At the DFT-r2SCAN level, S_N in tetragonal Ga2MgGeN4 [#121] (with 25% sulfur) shows a computed energy of the lowest unoccupied state relative to the highest occupied state of 0.000 eV.
At the DFT-r2SCAN level, tetragonal Au4MgSr2Si3 [#115] shows an average DOS within approximately ±0.4 eV of the Fermi level of 0.365 states/eV per atom.
At the SG4 level, a (10-10) film of La3RhNi2Sn3 (about 13 Å thick (on the ordered crystal's own axes)) shows a work function of 2.60 eV.
At the DFT-PBEsol level, Al_Sn (next to 3 Si and 1 Sn) in trigonal ordered Sn0.3125Ge0.4375Si0.25 [#156] (1 out of 15) (remark: doubtful: the moment doesn't fit the electron count, so bands are partly filled on this k-mesh) shows a net spin magnetic moment per cell of 0.547 μB and a largest atomic spin magnetic moment of 0.042 μB.
According to DFT-PBEsol, the tetragonal NiMgSi(100) surface [#129] (3.8-Å-thick slab) (remark: doubtful) has a work function of 4.29 eV.
According to DFT-r2SCAN, the tetragonal Rh2YB2C(100) surface [#139] (5.6-Å-thick slab) has a mean nearest-neighbour (NN) spacing of 1.883 Å, a film thickness measured between the outermost atomic centers of 3.775 Å and a min. internuclear distance of 1.455 Å.
At the SCAN+rVV10 level, a neutral In-on-Sb antisite (site 2 of 2) in In4AsSb3 [P-1] (32-atom cell, from the pure elements) (remark: doubtful: it includes the strain energy of another functional's geometry) shows a defect formation enthalpy ΔHf of -0.09 eV.
At the PET-OMat-S+D3(BJ) (machine-learned potential) level, trigonal SnLa2I2 [#164] shows a single-crystal elastic constant C44 of 9.87 GPa and a VRH Poisson's ratio of 0.294.
According to r²SCAN+SOC, the orthorhombic SnZr2(100) surface [#62] (11.8-Å-thick slab) has a γ_surf of 1.68 J m-2.
At the DFT-HSE06 level, a (101) surface slab of Co4Fe2CGe2 (around 12 Å thick, {111} surface in the parent cubic setting, substitutional Ir on the outermost Co sites) shows a net spin moment of 0.96 μB/atom.
According to HSE06+D3(BJ), Pt3TeS2Se3 [Cm] has an average DOS within approximately ±0.4 eV of the Fermi level of 0.101 states/eV per atom.
At the HISS level, a neutral Pt-on-Cu antisite (next to 8 Cu, 3 Ni and 1 Pt) in PtNiCu6 [C2/m] (32-atom cell) shows an average DOS within approximately ±0.4 eV of the Fermi level of 0.256 states/eV per atom.
At the DFT-r2SCAN level, the monoclinic NiCoRu2Ge4(010) surface [#8] (9.3-Å-thick slab) shows a mean nearest-neighbour (NN) spacing of 2.358 Å, a film thickness measured between the outermost atomic centers of 7.984 Å and a min. internuclear distance of 2.259 Å.
At the DFT-PBEsol level, Na_Ba (site 2 of 2) in monoclinic HfBa2Se4 [#11] (with 12.5% sodium) shows a computed largest gap near EF of 1.765 eV and a computed energy of the lowest unoccupied state relative to the highest occupied state of 0.000 eV.
At the HISS level, a freestanding sheet of trigonal Nb2Se3 [#156] (1 layer thick) shows a computed bandgap energy of 0.00 eV. In the lab, bulk Nb2Se3 (P21/m) shows a band gap of 0 eV (a metal, no gap).
According to DFT-HSE06, Bi_Zr in orthorhombic PdZrSi [#62] (1 out of 8) has a ΔE_sub of 4.25 eV.